Computed values

| compound | symmetry | case | theory | remark | result | measured |
|---|---|---|---|---|---|---|
| TiS3 | P21/m | - | GFN1-xTB (tight binding) | doubtful | volume 16.2 Å³ per atom | volume 18.12 Å³/atom (293 K, diffraction) |
| tetragonal ordered Sr0.5Ca0.5NbO3 | P4/mmm | - | GGA-PBEsol | - | bulk modulus 191 GPa | - |
| Nb2WMoS8 | Pmm2 | -1% biaxial strain in the (010) plane | r²SCAN+D3(BJ) | - | density of states within about 0.4 eV of the Fermi level 0.406 states/eV per atom; energy relative to the unstrained cell 3.195 meV/atom; mean in-plane stress, positive in tension -2.795 GPa | - |
| hexagonal Au2HgInSn | P-6m2 | - | PW91 | - | calculated band gap 0.00 eV | - |